Computed values

Calculations on Au<sub>2</sub>KRbS<sub>2</sub> (No. 38) with SevenNet-0 (machine-learned potential) yield an E<sub>form</sub> of -0.8 eV atom⁻¹.

Calculations on delta-CuTi with OFR2 yield a mean atomic volume of 14 A^3/atom. In the lab, it shows a volume of 14.08 Å³/atom (diffraction).

With SevenNet-l3i5 (machine-learned potential), we obtain for Cd substituting for Ag (next to 6 Ag and 6 Pd) in Pd4Ag5 (I4/mmm) (1 in 15) an energy of substitution of -0.6 eV.

Calculations on a neutral nickel-site vacancy (next to 1 Ca and 11 Ni) in Ni<sub>8</sub>Ca (No. 139) (supercell of 27 atoms, under calcium-rich conditions) with r²SCAN yield a defect formation energy of 1.0 eV.

Calculations on MnCr<sub>2</sub> (No. 164) with r²SCAN+rVV10 yield a mean atomic volume of 11 A^3/atom.

With r²SCAN, we obtain for a phosphorus atom occupying a germanium lattice site (next to 2 Ge and 2 Sn) in SnGe<sub>4</sub>C (No. 119) (1 out of 20) an average DOS within approximately ±0.4 eV of the Fermi level of 0.157 states/eV per atom.

With DD-RSH-CAM, we obtain for a neutral phosphorus-site vacancy (next to 2 Al and 2 In) in Al<sub>3</sub>In<sub>2</sub>P<sub>2</sub>As<sub>3</sub> (No. 8) (30 atoms per supercell) (remark: doubtful) a total spin moment per cell of 1 Bohr magnetons.

Calculations on Ga<sub>5</sub>Mn<sub>2</sub>Ti (No. 139) with r²SCAN yield an average DOS within approximately ±0.2 eV of the Fermi level of 0.327 states/eV per atom, a spin polarization near E<sub>F</sub> of -22.72 %, an isotropic shear modulus μ (Hill approximation) of 72.79 GPa, a Young's modulus E in the Hill approximation of 174.7 GPa, an elastic tensor component C<sub>11</sub> of 194.4 GPa and an elastic tensor component C<sub>12</sub> of 45.12 GPa.